DFT-r2SCAN gives the (010) surface of Ba2GeBi2 (C2/m) (9.2 Å film) an electron affinity of 3.17 eV.
DFT (LDA) gives monoclinic Mg$_{2}$YGa$_{4}$(1 0 0) (C2/c, #15) (8.1 Å film) a work function φ of 4.07 eV.
BEEF-vdW predicts that a neutral Ca vacancy in Ca2AuCu (P4/mmm) (32-atom cell, from the pure elements) (remark: doubtful: it includes the strain energy of another functional's geometry) has an E$_{f}$ of 1.48 eV.
DFT-r2SCAN gives Pd3PtSi4 (Pm) an average DOS within approximately ±0.4 eV of the Fermi level of 0.258 states/eV per atom, a modulus of rigidity (Hill average) of 73.96 GPa, a Hill-averaged Young's modulus of 193.6 GPa, a ΔE$_{mix}$ vs. Pnma PtSi and Pnma PdSi of -6.531 meV/atom, a Poisson's ratio (Voigt–Reuss–Hill average) of 0.309 and a polycrystalline longitudinal sound velocity of 5.527 km s⁻¹.
DFT-r2SCAN predicts that a neutral silicon-site vacancy (V$_{Si}$) (site 6 of 8) in triclinic Si$_{8}$Ge$_{3}$Sn$_{5}$ (P1, #1) (32-atom cell) has a maximum change in position of a host atom of 2.140 angstrom.
DFT-PBEsol predicts that triclinic LaAu$_{3}$As$_{2}$(0 1 0) (P$\bar{1}$, #2) (14.1 Å film) has an average DOS within approximately ±0.2 eV of the Fermi level of 0.169 states/eV per atom.
PET-OMat-S (machine-learned potential) gives rutile-type IrO$_{2}$(1 0 0) (4.5 Å film) a surface energy of 1.81 J/m².
MACE-MPA-0 (machine-learned potential) predicts that trigonal CoAg$_{4}$Cu$_{3}$ (P3m1, #156) has a ΔE$_{f}$ of 0.21 eV per atom.
HSE06+BSE gives a sheet of PtSSe (R-3m) (2 layers) a binding energy of the lowest Q = 0 exciton of 0.337 eV and a lowest dipole-allowed exciton energy of 1.758 eV.
PET-OMAD-S (machine-learned potential) predicts that orthorhombic HgSe (Pmmn, #59) has a volume of 31.4 Å³/atom. Experiment gives HgSe (F-43m) a volume of 28.07 Å³/atom (diffraction).
HISS gives orthorhombic GaAl$_{4}$PSb$_{4}$ (Imm2, #44) an average electron effective mass of 0.20 m_0.
DFT-r2SCAN predicts that a neutral magnesium-site vacancy (V$_{Mg}$) in hexagonal Mg$_{3}$Pd$_{2}$Ag$_{3}$ (P$\bar{6}$2m, #189) (24-atom cell) has an average DOS within approximately ±0.4 eV of the Fermi level of 0.305 states/eV per atom.
DFT-HSE06 gives rhombohedral Mg$_{4}$ZnSe$_{5}$(11$\bar{2}$0) (R3m, #160) (8.3 Å film) an ionisation energy of 6.72 eV.
r2SCAN+D3(BJ) predicts that a sheet of Hf3VS2Se6 (Cm) (1 layer) has a calculated band gap of 0.00 eV.
DFT-r2SCAN gives substitutional copper on the rhodium site (Cu$_{Rh}$) in tetragonal BaRhB (P4/nmm, #129) (1 in 8) a lattice constant a of 3.855 angstrom, a c of 9.900 angstrom, an average of the 4 shortest interatomic distances from the doping site of 2.179 angstrom and a relative change in volume per atom of -2.261 %.
DFT-PBEsol gives substitutional gold on the chromium site (Au$_{Cr}$) in L12-ordered CrPt$_{3}$ (1 in 8) an average DOS within approximately ±0.4 eV of the Fermi level of 1.093 states/eV per atom, a DOS spin polarization near E$_{F}$ of 53.27 %, a net spin magnetisation per cell of 17.21 Bohr magnetons and a maximum spin magnetic moment on a single atom of 2.748 Bohr magnetons.
DFT-PBEsol gives hexagonal ZrNiGe (P6$_{3}$mc, #186) (remark: without LO-TO splitting) a highest Γ-point phonon frequency of 263 cm-1.
HISS predicts that triclinic Sc$_{5}$Ru (P$\bar{1}$, #2) has a volume of 22.5 Å³/atom.
DFT-HSE06 gives trigonal CsScCdBr$_{6}$(11$\bar{2}$0) (P312, #149) (7.0 Å film) a calculated band gap of 4.58 eV.
r2SCAN+SOC gives orthorhombic Pd$_{3}$CuZn(0 0 1) (Cmcm, #63) (8.1 Å film) a work function φ of 4.85 eV.
WC predicts that cubic HfGe(0 0 1) (Fm$\bar{3}$m, #225) (16.1 Å film) (remark: doubtful: it includes the strain energy of another functional's geometry) has a surface energy of 1.07 J/m².
DFT-HSE06 gives monoclinic MnFe$_{7}$Pd$_{6}$Ni$_{2}$ (C2, #5) (remark: doubtful: it includes the strain energy of another functional's geometry) a ΔE$_{f}$ of -0.28 eV per atom.
DFT (LDA) predicts that rhombohedral MnS$_{2}$ (R$\bar{3}$m, #166) (remark: doubtful: it relaxed to a cell whose proportions differ from the given one's by over 8%) has a volume of 17.5 Å³/atom. In the lab, MnS2 (Pa-3) shows a volume of 18.76 Å³/atom (diffraction).
SevenNet-0+D3(BJ) (machine-learned potential) predicts that substitutional tantalum on the silver site (Ta$_{Ag}$) (5-fold site) in tetragonal Ag$_{6}$SiSO$_{8}$ (I4$_{1}$/amd, #141) (1 in 12) has an energy of substitution of -2.41 eV.
DFT-r2SCAN gives rhombohedral SiSbSe$_{3}$ (R$\bar{3}$, #148) (remark: doubtful: it includes the strain energy of another functional's geometry) a ΔE$_{f}$ of -0.37 eV per atom.
r2SCAN+D3(BJ) predicts that a 2D sheet of monoclinic HfTa$_{2}$Te$_{6}$ (C2/m, #12) (1 layer) has a work function φ of 4.67 eV.
r2SCAN+SOC gives a neutral tungsten-on-molybdenum antisite defect (W$_{Mo}$) (site 1 of 4) in tetragonal W$_{3}$Mo$_{5}$ (P4mm, #99) (32-atom cell) an average DOS within approximately ±0.4 eV of the Fermi level of 0.529 states/eV per atom.
DFT-PBEsol gives the (010) surface of Bi2InO4F (C2/m) (6.8 Å film) a surface energy of 0.80 J/m².
DFT-PBEsol gives trigonal SrMgCu$_{2}$Zn$_{2}$(11$\bar{2}$0) (P$\bar{3}$m1, #164) (8.6 Å film) a calculated band gap of 0.00 eV.
r2SCAN+D3(BJ)-ATM+SOC gives a neutral tin-on-platinum antisite defect (Sn$_{Pt}$) (next to 3 Lu and 6 Sn) in trigonal LuPtSn (P31m, #157) (27-atom cell, from the pure elements) (remark: doubtful: it includes the strain energy of another functional's geometry) an E$_{f}$ of 3.17 eV.
DFT-PBEsol gives tetragonal LaAuZn$_{2}$In(1 0 0) (I$\bar{4}$m2, #119) (8.7 Å film) a work function φ of 3.80 eV.
vdW-DF-cx gives monoclinic CSi$_{7}$(1 0 0) (C2/m, #12) (3.7 Å film) a work function φ of 4.61 eV.